## Sr3SSe2 (P-3m1), +1% uniaxial strain along [1-100]
DFT-PBEsol results
remark: without LO-TO splitting
maximum zone-center phonon frequency (no LO-TO splitting): 229 cm⁻¹

## tetragonal Ru3WTi4 (I4/mmm)
DFT-PBEsol results
remark: without LO-TO splitting
maximum zone-center phonon frequency (no LO-TO splitting): 347 cm⁻¹

## tetragonal Pb2SeTe (P4/nmm), under biaxial strain of +2.4% in the (001) plane
GFN1-xTB (tight binding) results
remark: without LO-TO splitting
maximum zone-center phonon frequency (no LO-TO splitting): 171 cm⁻¹

## rhombohedral LuFrSe2 (R-3m), under biaxial strain of +0.8% in the (10-10) plane
DFT-r2SCAN results
remark: without LO-TO splitting
maximum zone-center phonon frequency (no LO-TO splitting): 168 cm⁻¹

## MgZn2Se3 (I-4m2)
DFT-PBEsol results
remark: without LO-TO splitting
maximum zone-center phonon frequency (no LO-TO splitting): 321 cm⁻¹

## hexagonal GaPt5 (P-62m)
PET-OMat-S (machine-learned potential) results
remark: without LO-TO splitting
maximum zone-center phonon frequency (no LO-TO splitting): 175 cm⁻¹

## monoclinic CoBr3 (C2/m), lattice fixed to that of RhBr3
rVV10 results
remark: without LO-TO splitting
maximum zone-center phonon frequency (no LO-TO splitting): 266 cm⁻¹

## orthorhombic Hg2MgSSe2 (Cmc2_1)
PET-MAD-S 1.6 (machine-learned potential) results
remark: without LO-TO splitting
maximum zone-center phonon frequency (no LO-TO splitting): 345 cm⁻¹

## tetragonal WGe2 (I4/mmm)
DFT-HSE06 results
remark: without LO-TO splitting
maximum zone-center phonon frequency (no LO-TO splitting): 283 cm⁻¹

## tetragonal NbSn2Te2 (I4/mmm)
rVV10 results
remark: without LO-TO splitting
maximum zone-center phonon frequency (no LO-TO splitting): 164 cm⁻¹

## trigonal MoZrHfTe6 (P3m1)
r2SCAN+rVV10 results
remark: without LO-TO splitting
maximum zone-center phonon frequency (no LO-TO splitting): 236 cm⁻¹

## HgZn4S5 (I-4m2)
DFT-PBEsol results
remark: without LO-TO splitting
maximum zone-center phonon frequency (no LO-TO splitting): 325 cm⁻¹

## trigonal Ga2Mg2S3Te2 (P-3m1)
rev-vdW-DF2 results
remark: without LO-TO splitting
maximum zone-center phonon frequency (no LO-TO splitting): 421 cm⁻¹

## orthorhombic ZnNa2KH5 (Immm), under biaxial strain of -1.5% in the (001) plane
r2SCAN+D3(BJ)-ATM results
remark: without LO-TO splitting
maximum zone-center phonon frequency (no LO-TO splitting): 1392 cm⁻¹

## monoclinic Hf2ZrCaO7 (C2), under biaxial strain of +1% in the (001) plane
DFT-r2SCAN results
remark: without LO-TO splitting
maximum zone-center phonon frequency (no LO-TO splitting): 835 cm⁻¹

## hexagonal MoHf2Ta2P5 (P-6m2)
PET-OMat-S (machine-learned potential) results
remark: without LO-TO splitting
maximum zone-center phonon frequency (no LO-TO splitting): 403 cm⁻¹

## rhombohedral TlLaNa2I6 (R3), at p = 3 GPa
DFT-r2SCAN results
remark: without LO-TO splitting
maximum zone-center phonon frequency (no LO-TO splitting): 186 cm⁻¹

## tetragonal HgCuNaSiS4 (I-4)
DFT-r2SCAN results
remark: without LO-TO splitting
maximum zone-center phonon frequency (no LO-TO splitting): 504 cm⁻¹

## hexagonal AlB2 (P6/mmm), +2.4% [11-20] uniaxial strain
DFT-PBEsol results
remark: doubtful; without LO-TO splitting
maximum zone-center phonon frequency (no LO-TO splitting): 971 cm⁻¹
experiment: unstrained AlB2 (hexagonal AlB2-type, P6/mmm): highest zone-centre phonon 980 cm⁻¹ (Raman scattering)

## orthorhombic HgCdMg2S2Se2 (Pmm2), +3% biaxial strain parallel to (010), zero out-of-plane strain
DFT-PBEsol results
remark: without LO-TO splitting
maximum zone-center phonon frequency (no LO-TO splitting): 290 cm⁻¹

## rhombohedral Ga2In5Sb7 (R3m)
DFT-r2SCAN results
remark: without LO-TO splitting
maximum zone-center phonon frequency (no LO-TO splitting): 210 cm⁻¹

## trigonal Al4CuAg2Ir (P3m1), uniaxial ε_[11-20] = +1.6%, ε_⊥ = 0
DFT-r2SCAN results
remark: without LO-TO splitting
maximum zone-center phonon frequency (no LO-TO splitting): 368 cm⁻¹

## HRhS2 (Pmn21), -2% biaxial strain in the (010) plane
rVV10 results
remark: without LO-TO splitting
maximum zone-center phonon frequency (no LO-TO splitting): 2493 cm⁻¹

## tetragonal PtRh (P4/nmm)
HSE12 results
remark: without LO-TO splitting
maximum zone-center phonon frequency (no LO-TO splitting): 250 cm⁻¹